Simulation summary

- ordered WSe<sub>1.5</sub>S<sub>0.5</sub> in Cm, (100)-plane biaxial strain: +1.5%: HSE06@PBE theoretical direct gap E<sub>g</sub>,dir 1.924 eV
- Y<sub>2</sub>SnTiO<sub>6</sub> in R32: PBEsol average volume per atom 14.4 A^3/atom
- Ti<sub>5</sub>TaAl<sub>2</sub>C<sub>4</sub> in P3m1: PET-OMat-S (machine-learned potential) average volume per atom 12.9 A^3/atom
- Na<sub>2</sub>H<sub>2</sub>OSe in Pm: LDA shortest H–neighbor distance in the first coordination shell 0.978 Å, longest H–neighbour distance in the first coordination sphere 1.498 Å
- Ca<sub>2</sub>AlTaO<sub>6</sub> in I4/m: HSE06@PBE theoretical direct gap E<sub>g</sub>,dir 6.026 eV
- WC-type niobium nitride in P-6m2: PW91 DOS within ~0.2 eV of E<sub>F</sub> 0.117 states/eV per atom
- cubic perovskite BaRuO3 in Pm-3m, -1% uniaxial strain along [111]: PBE (remark: doubtful) magnetization M 0.31 μ_B/atom [experimental value: unstrained BaRuO3 (3C cubic perovskite, Pm-3m): saturation moment per atom 0.16 μB]
- rock salt indium arsenide in Fm-3m: PET-MAD-S 1.6 (machine-learned potential) θ<sub>D</sub>^el 245.7 K [experimental value: InAs (F-43m): Debye temperature 249 K (bulk value)]